crystal, space group, functional, remark, formation energy [eV per atom], lab value
LaScAl2O6, Imm2, PBEsol, -, -3.3, -
RhNi2Fe3, P3m1, PBE, doubtful: it includes the strain energy of another functional's geometry, 0.0, -
PbZrO2Se, P4/mmm, SCAN, -, -2.0, -
MgNb2O6, P21/c, SevenNet-0+D3(BJ) (machine-learned potential), -, -2.7, "MgNb2O6 (Pbcn): formation enthalpy -2576 kJ/mol, or -2.966 eV/atom (powder, DSC heat of reaction of MgO with Nb2O5)"
ordered Si0.75Ge0.25O2, C2, AM05, doubtful: it includes the strain energy of another functional's geometry, -2.5, -
SrCaSn2O6, Imm2, revPBE, doubtful: it includes the strain energy of another functional's geometry, -2.0, -
Pb5S2Se2Te, R-3m, PBEsol, -, -0.5, -
cubic Cs2AgSbBr6, -, LAK, -, -1.4, -